Simulation summary

KFrCl2 [R-3m]; DFT-PBEsol; static k value: 6.1
In4YSr [I-4m2]; DFT (r2SCAN); formation enthalpy: -0.45 eV atom⁻¹
yttrium indate [Pnma], +0.75% shear strain between [001] and [010]; DFT-PBEsol; strain energy: 0.101 meV per atom; shear stress σs: 0.336 GPa
Ga2PN [Pmc2_1]; DFT (r2SCAN); highest zone-center phonon frequency of the computed cell: 591.6 cm^-1; E_mix (ref. GaN and GaP, both P63mc): 184.1 meV per atom
Si5C3Ge2 [Imm2]; OFR2 (remark: doubtful: it relaxed to a cell whose proportions differ from the given one's by over 8%); DOS within ~0.4 eV of EF: 0.105 states/eV per atom
ZrS [P4/nmm], +1% biaxial strain in the (001) plane; hybrid DFT (HSE06); mean atomic volume: 17.7 A^3/atom [experiment: unstrained ZrS (P4/nmm): volume 19.88 Å³/atom (diffraction)]
Sn2MgS3 [I4/mmm]; hybrid DFT (HSE06); ρ_calc: 4.235 g/cc; ⟨dNN⟩: 2.571 Å; a-axis lattice constant: 4.011 Å; c-axis lattice parameter: 17.45 Å; average Mg-site bond length (6 nearest neighbors): 2.713 Å
Au3PSe4 [I-42m]; optPBE-vdW; mean atomic volume: 25.9 A^3/atom
RhTi3 [Pm-3m]; DFT (LDA); mean atomic volume: 15.0 A^3/atom
YFCl2 [P6_3/mmc]; rVV10; theoretical minimum vertical band gap: 4.139 eV
PtMo [P2_1/m]; MS-PBEl (remark: doubtful: it includes the strain energy of another functional's geometry); formation enthalpy: -0.22 eV atom⁻¹
Al2In2Te3S3 [Cm]; HSE06+D3(BJ); theoretical bandgap energy: 0.97 eV
ZrAu [P4/nmm]; r²SCAN+rVV10; DOS within ~0.2 eV of EF: 0.508 states/eV per atom; Fermi-surface average of vF: 5.149 10⁵ m/s
MoPt2Co [P4/mmm]; DFT (r2SCAN) (remark: doubtful: differences from other cells or methods may come from unequal k-meshes, smearings or other settings; without LO-TO splitting); maximum zone-center phonon frequency (no LO-TO splitting): 250 cm^-1
ordered PbSe0.75Te0.25 [R-3m]; DFT (r2SCAN); mean atomic volume: 30.7 A^3/atom
D019 SnNi3, +0.8% biaxial strain in the (0001) plane; PET-OMAD-S (machine-learned potential); min. optical phonon freq. at Γ (imag. as negative): 96.09 cm^-1
Ba3V2O8 [R-3m], -1.5% uniaxial strain along [1-100]; DFT (r2SCAN); strain energy: 0.934 meV per atom; stress along the uniaxial loading direction (positive for tension): -1.256 GPa
molybdenum triboride [R-3m], +2.4% biaxial strain in the (0001) plane; hybrid DFT (HSE06); DOS within ~0.2 eV of EF: 0.095 states/eV per atom; strain energy: 19.55 meV per atom; average in-plane stress (tensile positive): 14.10 GPa
In2SbGaAlAs5 [Cm], +3% uniaxial strain along [001]; B1WC; theoretical minimum vertical band gap: 1.201 eV
GaAlSe2 [P-6m2]; HSE06+D3; theoretical minimum vertical band gap: 2.382 eV
MoVTiTe6 [Cm]; BEEF-vdW; mean atomic volume: 27.3 A^3/atom
Sn2Pb3MgTe6 [C2/m]; HISS; theoretical bandgap energy: 0.99 eV
InLiCs2F6 [P-3m1]; DFT (r2SCAN); mean atomic volume: 18.4 A^3/atom
Cd2YPO6 [R-3]; GW (G0W0@r²SCAN); theoretical minimum vertical band gap: 3.671 eV